First-principles data

Calculations on GaY₄N₅ [Immm] with OFR2 yield a theoretical direct band gap of 1.048 eV.

With HISS, we obtain for Sc₂Se₂Te [R3m] a theoretical direct band gap of 2.284 eV.

With DFT-PBEsol, we obtain for AlAg₂ [Cmcm] an electronic density of states near the Fermi level (within about 0.2 eV) of 0.281 states/eV per atom, a direction-averaged ω_p of 7.439 eV and a directionally averaged resistivity–mean free path product of 10.16 10⁻¹⁶ Ω m².

Calculations on Al₂Ga₅PAs₆ [R3m] with DFT-PBEsol yield a shear modulus (VRH average) of 43.17 GPa, a Young's modulus E in the Hill approximation of 108.0 GPa, an elastic stiffness constant C11 of 137.3 GPa, an elastic stiffness constant C12 of 43.37 GPa and an elastic stiffness constant C13 of 35.20 GPa.

With DFT (r2SCAN), we obtain for cubic SnCa₂ [Fm3̄m] (uniaxial strain ∥ [001]: -1%) an atomic volume of 35.7 Å^3/atom.

Calculations on SnZnNa₂STe₃ [Cm] with hybrid DFT (HSE06) yield a theoretical energy gap of 0.84 eV.

With vdW-DF2, we obtain for face-centered cubic Au an atomic volume of 20.7 Å^3/atom. In the lab, Au (Fm-3m) shows a volume of 16.88 Å³/atom (293 K, diffraction).

Calculations on beta-GaS [P6₃/mmc] (uniaxial strain ∥ [112̄0]: +1%) with r2SCAN+D3(BJ) yield a lowest Γ-point phonon frequency excluding acoustic modes (imaginary reported as negative) of 21.70 cm⁻¹.

Calculations on Pt₂SnS₄Se₂ [P3m1] (uniaxial strain ∥ [11̄00]: +3%) with HSE06+D3(BJ) (remark: without LO-TO splitting) yield a highest optical phonon frequency at Γ of 350 cm⁻¹.

Calculations on 2H-TaS₂ [P6₃/mmc] (uniaxial strain ∥ [11̄00]: +1.5%) with HSEsol+SOC yield an electronic density of states near the Fermi level (within about 0.2 eV) of 0.528 states/eV per atom.

With DFT-PBEsol, we obtain for AlIn₂PAs₂ [Cm] (remark: doubtful) a static k value of 14.5.

With DFT (r2SCAN), we obtain for Li₃BrICl [Cc] a mean I–neighbor distance (4 nearest neighbors) of 2.756 Å and a mean Cl–neighbor distance (4 nearest neighbors) of 2.399 Å.

With DFT-PBEsol, we obtain for InSn2 [Pnnm] (on the lattice of AuSn2) (remark: doubtful) an electronic density of states near the Fermi level (within about 0.2 eV) of 0.581 states/eV per atom.

Calculations on Zn₂Mo [R3̄m] with r2SCAN+SOC yield a theoretical energy gap of 0.00 eV.

Calculations on Mg₂Na₂SbAs [P4/nmm] ((2,2) superlattice) with PET-OMat-S (machine-learned potential) yield an elastic stiffness constant C44 of 14.33 GPa, a Poisson's ratio from the Hill-averaged bulk and shear moduli of 0.251, a polycrystalline P-wave velocity of 4.053 km s⁻¹, a polycrystalline transverse sound velocity of 2.336 km s⁻¹ and a Θ_D (elastic) of 261.7 K.

Calculations on AlAuCaSr [Amm2] with hybrid DFT (HSE06) yield an electronic density of states near the Fermi level (within about 0.2 eV) of 0.685 states/eV per atom and a mean carrier speed at the Fermi energy of 5.007 10⁵ m/s.

With DFT (r2SCAN), we obtain for Cu₄P [I4/m] an electronic density of states near the Fermi level (within about 0.2 eV) of 0.279 states/eV per atom.

Calculations on Ti5Ni3 [P4/mmm] with MACE-MPA-0 (machine-learned potential) yield an elastic stiffness constant C44 of 54.95 GPa, a Poisson's ratio from the Hill-averaged bulk and shear moduli of 0.373, a polycrystalline P-wave velocity of 5.601 km s⁻¹, a polycrystalline transverse sound velocity of 2.518 km s⁻¹ and a Θ_D (elastic) of 346.9 K.

With Stillinger-Weber (force field), we obtain for Hg₇Se₆Te [R3m] (pressure: 2 GPa) a lowest Γ-point phonon frequency excluding acoustic modes (imaginary reported as negative) of 18.10 cm⁻¹.

With DFT (r2SCAN), we obtain for NbMg₂N₃ [C2/c] a theoretical energy gap of 1.67 eV.

Calculations on NiRu₂ [P3̄m1] ((0001) in-plane biaxial strain of +0.8%) with hybrid DFT (HSE06) yield an electronic density of states near the Fermi level (within about 0.2 eV) of 0.948 states/eV per atom and a mean carrier speed at the Fermi energy of 5.125 10⁵ m/s.

With optB88-vdW, we obtain for Ni₃Fe₂Mn [P2/m] a magnetization M of 1.42 Bohr magnetons per atom.

With DFT (r2SCAN), we obtain for Ga3P2As [P-4m2] a theoretical direct band gap of 1.750 eV.

With TASK, we obtain for SnIn₂CdN₄ [I4̄2m] (remark: doubtful: the gap is so narrow that the bands may be inverted) a direction-averaged hole mass m_h (harmonic mean) of 0.095 m₀.

Calculations on Sn₄NiPd [R3̄m] with PET-OMat-S (machine-learned potential) yield an atomic volume of 22.2 Å^3/atom.

Calculations on MoNbW₈ [P1̄] (-4.5% (001) biaxial strain, out-of-plane dimension fixed) with PET-OMAD-S (machine-learned potential) (remark: without LO-TO splitting) yield a highest optical phonon frequency at Γ of 299 cm⁻¹.

Calculations on InYSbAsO₈ [I4̄m2] with hybrid DFT (HSE06) yield a theoretical energy gap of 3.48 eV.

Calculations on Ti3Ni2Ag3 [P-62m] with DFT (LDA) (remark: doubtful: it includes the strain energy of another functional's geometry) yield a formation energy from the elements of -0.18 eV per atom.

Calculations on TiLiNO [P6̄m2] with DFT (LDA) yield a lowest Γ-point phonon frequency excluding acoustic modes (imaginary reported as negative) of -134.1 cm⁻¹.

Calculations on In5Ga2P5As2 [R3m] (+1.5% biaxial strain in the (0001) plane) with PET-MAD-S 1.6 (machine-learned potential) yield an atomic volume of 25.4 Å^3/atom.

Calculations on SnMg3SeTe3 [Pmm2] with SevenNet-l3i5 (machine-learned potential) yield an atomic volume of 35.6 Å^3/atom.

With r2SCAN+rVV10, we obtain for NiBa [P6₃/mmc] (lattice fixed to that of BaPt) a magnetization M of 0.00 Bohr magnetons per atom.